- Ba2Si (space group Fm-3m, no. 225): HSE06 theoretical E_g^dir 0.394 eV
- Bi3SbTe6, two-dimensional (2D) nanosheet: PBE electron affinity (EA) 4.32 eV
- Ag6NAs (space group P-6m2, no. 187): PBE (remark: doubtful: it includes the strain energy of another functional's geometry) enthalpy of formation 0.58 eV/atom
- PdLi2H4 (space group I4/mmm, no. 139), +1.5% biaxial strain in the (001) plane: PBE out-of-plane strain normal to (001) -0.277 %
- MnDyGe (space group Pnma, no. 62): PBE enthalpy of formation -0.53 eV/atom
- rhombohedral Bi2Se3 (space group R-3m), +1.6% biaxial strain in the (0001) plane: PBE+D3(BJ) (remark: doubtful: the gap is so narrow that the bands may be crossed or inverted) theoretical bandgap energy 0.08 eV; vs observed: unstrained Bi2Se3 (rhombohedral alpha, R-3m): band gap = 0.35 eV
- Pt2CuAl (space group P4/mmm), +3% uniaxial strain along [110], other dimensions held: TPSS near-Fermi-level density of states (DOS, window half-width ≈ 0.2 eV) 0.185 states/eV per atom, Fermi velocity averaged over the Fermi surface 6.249 10⁵ m/s
- AlIn2As3 (space group P3m1, no. 156): PBE unit-cell parameter a 4.266 Å, lattice parameter c 10.46 Å, mass density 4.847 g/cm^3, nearest-neighbor distance averaged over all atoms 2.574 Å
- SnSc2CdO6 (space group P-3m1, no. 164): r²SCAN+D3(BJ) average volume per atom 12.9 Å^3/atom
- B4N3As (space group Pmm2, no. 25), +1% biaxial strain in the (100) plane, other dimensions held: GFN1-xTB (tight binding) theoretical E_g^dir 2.133 eV
- LiPt2Ge (space group Fm-3m): LDA near-Fermi-level density of states (DOS, window half-width ≈ 0.2 eV) 0.545 states/eV per atom, Fermi velocity averaged over the Fermi surface 5.723 10⁵ m/s
- VWS2Te2 (space group P3m1, no. 156), +4.5% biaxial strain in the (0001) plane, other dimensions held: LDA theoretical bandgap energy 0.00 eV